DFT results

[LDA] MoWS4 (space group P-6m2, no. 187), (0001) biaxial strain, ε = -1%: calculated energy gap = 0.77 eV; vs observed: unstrained MoWS4 (alloy, P63/mmc): band gap = 1.4 eV (photoluminescence at ambient conditions)
[PBEsol] CdZnSSe (space group P3m1), -1% biaxial strain in the (0001) plane: calculated energy gap = 0.95 eV; vs observed: Cd0.5Zn0.5S0.5Se0.5 (wurtzite, P63mc): band gap = 2.43 eV (film, 300 K, optical transmission)
[GW (G0W0@PBE)] HfZrO4 (space group R-3m, no. 166): calculated energy gap = 5.03 eV
[r2SCAN] NbVS5 (space group Pmn21) (remark: doubtful: it relaxed to a cell whose proportions differ from the given one's by over 8%): calculated energy gap = 0.80 eV
[HSE06+D3(BJ)-ATM] zinc selenide (space group P63mc, no. 186): calculated energy gap = 2.28 eV; vs observed: ZnSe (F-43m): band gap = 2.7 eV (bulk)
[HSE03] TaScBa2O6 (space group P4/mmm, no. 123): calculated energy gap = 2.08 eV; vs observed: TaScBa2O6 (Fm-3m): band gap = 4.66 eV (powder, diffuse reflectance)
[HSE06] GeBi2Te4, 2D sheet (remark: doubtful: the step to a band edge, which was taken from another method's bands, may not hold here): calculated energy gap = 0.60 eV
[HSE06@PBE] GaSe, sheet: calculated energy gap = 2.96 eV
[PBEsol+U] ZnSnCSe (space group I212121), +1.5% uniaxial strain along [010]: calculated energy gap = 0.00 eV
[PBE] NbVN2 (space group Pmma), +1.5% biaxial strain in the (010) plane, other dimensions held: calculated energy gap = 0.00 eV
[GW (G0W0@PBE)] ScInN2 (space group P3m1): calculated energy gap = 2.02 eV
[HSEsol] cobalt phosphorus trisulfide, 2D sheet: calculated energy gap = 0.00 eV